Computed values

BaPdAgSb₂ (No. 129) by DFT-PBEsol => density of states N(E) averaged over approximately EF ± 0.4 eV 0.363 states/eV per atom
HfTa₇C₈ (No. 10) by r2SCAN+SOC => density of states N(E) averaged over approximately EF ± 0.4 eV 0.288 states/eV per atom
Rb₂InBiI₆ (No. 225) by mBJ => CBM effective mass 0.13 m_0
BiSO₃F (No. 11) by DFT-PBEsol => unit-cell parameter a 4.554 Å, b lattice parameter 7.099 Å, lattice parameter c 6.503 Å, mass density 4.892 g/cc, nearest-neighbor distance averaged over all atoms 1.768 Å, interaxial angle β in the conventional cell 95.86 °
Mn₆CoPt (No. 123), cobalt-site iridium, 1 in 4 by DFT-PBEsol (remark: doubtful) => unit-cell parameter a 3.590 Å, lattice parameter c 7.153 Å, mean distance between the dopant and its 12 nearest neighbours 2.539 Å, change in average atomic volume 1.563 %
ordered Cd₀.₂Hg₀.₂Zn₀.₆Te (No. 8) by DFT-PBEsol => computed largest energy gap near the Fermi level 0.331 eV, computed HOMO-LUMO gap 0.331 eV
TiRuPtSn (No. 44) by DFT-r2SCAN => cell volume per atom 15.9 Å3/atom
Mg₇In₂ (No. 162), neutral oxygen in an interstitial position, 27-atom cell by DFT-PBEsol => density of states N(E) averaged over approximately EF ± 0.4 eV 0.389 states/eV per atom
Ti₅Se₄ (No. 87), titanium-site iridium (12-fold site), 1 in 15 by DFT (LDA) (remark: doubtful: it includes the strain energy of another functional's geometry) => substitution energy 0.99 eV
CaInVF6 (P312), neutral Li interstitial, 27-atom cell, from the pure elements by DFT-PBEsol (remark: doubtful) => E_f -1.60 eV
NiAs-type PdTe, neutral palladium self-interstitial, 32-atom cell, Te-rich by DFT-PBEsol => E_f 1.42 eV
MoNCl₃ (No. 2) by HISS => computed band gap Eg 3.18 eV
AlHfNbO₆ (100) surface (No. 102), 4.7 Å film by HISS+SOC => computed band gap Eg 5.69 eV
beta-cristobalite-type GeO2 (I-42d), (110) surface, 5.4 Å film by DFT (LDA) => computed Eg^dir 2.386 eV [experiment: bulk GeO2 (rutile, P42/mnm): band gap 4.68 eV (10 K, optical absorption)]
Rb4SSe (R-3m), (11-20) surface, 5.5 Å film by DFT-PBEsol => E_vac − E_VBM 3.14 eV
VFeSb (No. 194), neutral antimony-site vacancy, 36-atom cell, from the pure elements by MACE-MPA-0 (machine-learned potential) => E_f -1.55 eV
ZrAsS (Immm), (100) surface, 8.9 Å film by MS0 => computed band gap Eg 0.00 eV
Mg₃Ni₅O₈ (No. 166), nickel-site palladium (site 1 of 3), 1 in 10 by DFT-PBEsol (remark: not the ground state; doubtful: the cells may be in different spin or electronic states, so their differences needn't come from the stated change) => substitution energy 1.90 eV
CaNi4Sn6 (I-42m), (001) surface, 14.0 Å film by DFT-HSE06 (remark: doubtful: it includes the strain energy of another functional's geometry) => E_surf 0.52 J/m^2
GaAl₅ (112̄0) surface (No. 187), 4.3 Å film by DFT-PBEsol => nearest-neighbor distance averaged over all atoms 2.694 Å, film thickness t from the outermost nuclear positions 2.900 Å, shortest interatomic distance 2.654 Å
scheelite-type ScVO₄, vanadium-site tungsten, 1 in 8 by DD-RSH-CAM => computed HOMO-LUMO gap 3.770 eV, total spin magnetic moment of the cell 1 Bohr magnetons, maximum spin magnetic moment on a single atom 0.842 Bohr magnetons
Ra₂AsI (No. 166) by PET-MAD-S 1.6 (machine-learned potential) => elastic constant C44 7.20 GPa, Hill-averaged Poisson ratio 0.319, polycrystalline P-wave velocity 2.312 km s⁻¹, polycrystalline transverse sound velocity 1.192 km s⁻¹, elastic-constant Debye temperature TD 110.0 K
Mg₂ZnS₂Se (110) surface (No. 36), 6.0 Å film by HISS => electron affinity (EA) 2.84 eV
CaIn₂O₄ (No. 63), oxygen-site phosphorus (next to 2 Ca and 3 In), 1 in 16 by DFT-HSE06 => substitution energy 6.32 eV